MnFeRhGe (space group No. 216) (-1.6% (111) biaxial strain) was studied in HSE (remark: doubtful: the cells may be in different spin or electronic states, so their differences needn't come from the stated change), where its magnetic moment equals 1.6 μB per atom.
MgLi2SiS4 (space group I-42m) was studied in r2SCAN-L, where its formation energy equals -1.3 eV per atom.
Cr₃As (space group No. 223) was studied in MACE-MPA-0 (machine-learned potential) (remark: without LO-TO splitting), where its highest zone-center phonon equals 264 cm⁻¹.
CdSc₄Sb₄Se (space group No. 160) was studied in PET-MAD-S 1.6 (machine-learned potential), where its lowest optical phonon at the zone centre (negative if imaginary) equals 17.49 cm⁻¹.
Within GGA-PBEsol, Lu₂SiSe (space group No. 166) is found to have a bulk modulus of 74 GPa.
FeCo₄Ga₃ (space group No. 166) (-2% (0001) biaxial strain) was studied in GGA-PBEsol, where its lattice constant a equals 3.913 Å, its lattice constant c equals 19.97 Å, its density equals 9.419 g/cm³, its mean distance to the nearest neighbour equals 2.404 Å, its shortest distance from Fe to its first shell of neighbours equals 2.400 Å and its longest distance from Fe to its first shell of neighbours equals 2.486 Å.
Cu₄SiGeTe₆ (space group No. 8) (-2.4% (100) biaxial strain) was studied in r²SCAN, where its calculated band gap equals 0.0 eV.
Pt₇Al (space group No. 225) (with the lattice vectors of Hg₇Al) was studied in HISS, where its calculated band gap equals 0.0 eV.
Within HSE06@PBE, vacancy-ordered double perovskite Cs₂PtI₆ is found to have a calculated band gap of 1.3 eV. Measurements on it find an optical gap of 1.3 eV (powder, UV-vis-NIR with integrating sphere).
Within HSE, Nb8Cd (space group I4/mmm) is found to have a volume of 18 Å³ per atom.
La3NbO7 (space group Pnma) (-1.2% biaxial strain in the (100) plane) was studied in GGA-PBEsol, where its hole mass (harmonic mean over directions) equals 2.284 m_e, its energy relative to the unstrained cell equals 2.564 meV/atom and its mean in-plane stress, positive in tension equals -2.319 GPa.
wurtzite InSb (1 GPa) was studied in GGA-PBEsol, where its enthalpy relative to the rocksalt structure equals -28.42 meV/atom.
FeSnPb₂O₆ (space group No. 148) (R3̄ configuration, 0% heteroatomic pairs) was studied in r2SCAN+rVV10, where its magnetic moment equals 0.4 μB per atom.
Within GGA-PBEsol, KLiAgAs (space group No. 160) is found to have a volume of 25 Å³ per atom.
TlAgMnSnI₆ (space group No. 146) was studied in GGA-PBEsol, where its largest spin moment on one atom equals 4.173 μB.
BaSr₃Au₄Si₄ (space group No. 12) was studied in vdW-DF2, where its density of states within about 0.4 eV of the Fermi level equals 0.726 states/eV per atom.